Benchmark for C10H23NOZn (P-1)

Volume: calculated: HSE06+D3 8.167 Å³/atom; SevenNet-l3i5+D3(BJ) (machine-learned potential) 7.97 Å³/atom; r²SCAN+rVV10 7.92 Å³/atom | measured: 8.55 Å³/atom (100 K, diffraction)